First-principles data

At the r²SCAN level, AcMnTeO6 (P312) (remark: doubtful: the average over energy may be far from the value at the Fermi level itself, and can even change the other way) shows a density of states within about 0.4 eV of the Fermi level of 0.274 states/eV per atom. According to SCAN+rVV10, IrRh3Pt12 (#44) has a density of states within about 0.4 eV of the Fermi level of 1.479 states/eV per atom. At the r²SCAN level, Ta2Nb2MoP5 (#187) (ordering with P-6m2 symmetry, 0% of pairs unlike) shows a density of states within about 0.4 eV of the Fermi level of 0.289 states/eV per atom and an energy relative to the P-6m2 order with 13% unlike pairs of -2.834 meV/atom. At the AM05 level, GaAl2N2As (#156) shows a density of states within about 0.4 eV of the Fermi level of 0.131 states/eV per atom. According to r²SCAN, URh2Ge2 (#139) (uniaxially strained by +2.4% along [100], zero transverse strain) has a density of states within about 0.4 eV of the Fermi level of 0.835 states/eV per atom, a spin polarisation near the Fermi level of 26.15 %, a largest spin moment on one atom of 2.630 μB, an energy relative to the unstrained cell of -6.103 meV/atom and a uniaxial stress, positive in tension of 4.520 GPa. According to MS-PBEl, Ti6C3S2 (#12) (+2% biaxial strain parallel to (100)) has a density of states within about 0.4 eV of the Fermi level of 0.500 states/eV per atom. According to optPBE-vdW, Fe2Ni9As (#123) (under 7.5 GPa) has a density of states within about 0.4 eV of the Fermi level of 0.933 states/eV per atom, a spin polarisation near the Fermi level of -47.32 % and a largest spin moment on one atom of 2.864 μB. At the rVV10 level, MnGeSe4 (#12) (AFM, alternating (010) planes) shows a density of states within about 0.4 eV of the Fermi level of 0.454 states/eV per atom, a largest spin moment on one atom of 2.747 μB and an energy relative to the ferromagnetic start of 14.10 meV per Mn atom. At the M11-L level, HfZr3P4 (P-6m2) shows a density of states within about 0.4 eV of the Fermi level of 0.359 states/eV per atom. According to GGA-PBEsol, IrAlO4 (#65) has a density of states within about 0.4 eV of the Fermi level of 0.452 states/eV per atom and an energy relative to the I41md order of 50.97 meV/atom. According to r²SCAN, Mn3Co2PtIr2 (Fmm2) (on the lattice of Mn3Co2PtNi2) (remark: doubtful: it relaxed to a cell whose proportions differ from the given one's by over 8%) has a density of states within about 0.4 eV of the Fermi level of 0.851 states/eV per atom and a largest spin moment on one atom of 3.584 μB. According to optB88-vdW, tetragonal W5Si3 (under 12 GPa) has a density of states within about 0.4 eV of the Fermi level of 0.533 states/eV per atom. At the WC level, Fe2AlB2 MAB phase (FM configuration) shows a density of states within about 0.4 eV of the Fermi level of 0.491 states/eV per atom, a spin polarisation near the Fermi level of -4.85 % and a largest spin moment on one atom of 1.176 μB. Experimentally, Fe2AlB2 (Cmmm) has an ordered moment of 1.22 μB (for Fe, 5 K, SQUID saturation magnetization per Fe atom). According to rev-vdW-DF2, Mo4TiSe8Te2 (#156) has a density of states within about 0.4 eV of the Fermi level of 0.493 states/eV per atom. At the SOGGA level, NiAg8In5 (Amm2) (-1.5% biaxial strain in the (001) plane) shows a density of states within about 0.4 eV of the Fermi level of 0.336 states/eV per atom. According to HSE, Y4Ir7Pb6 (#229) (-0.5% uniaxial strain parallel to [001]) has a density of states within about 0.4 eV of the Fermi level of 0.295 states/eV per atom, an energy relative to the unstrained cell of 0.343 meV/atom and a uniaxial stress, positive in tension of -1.083 GPa.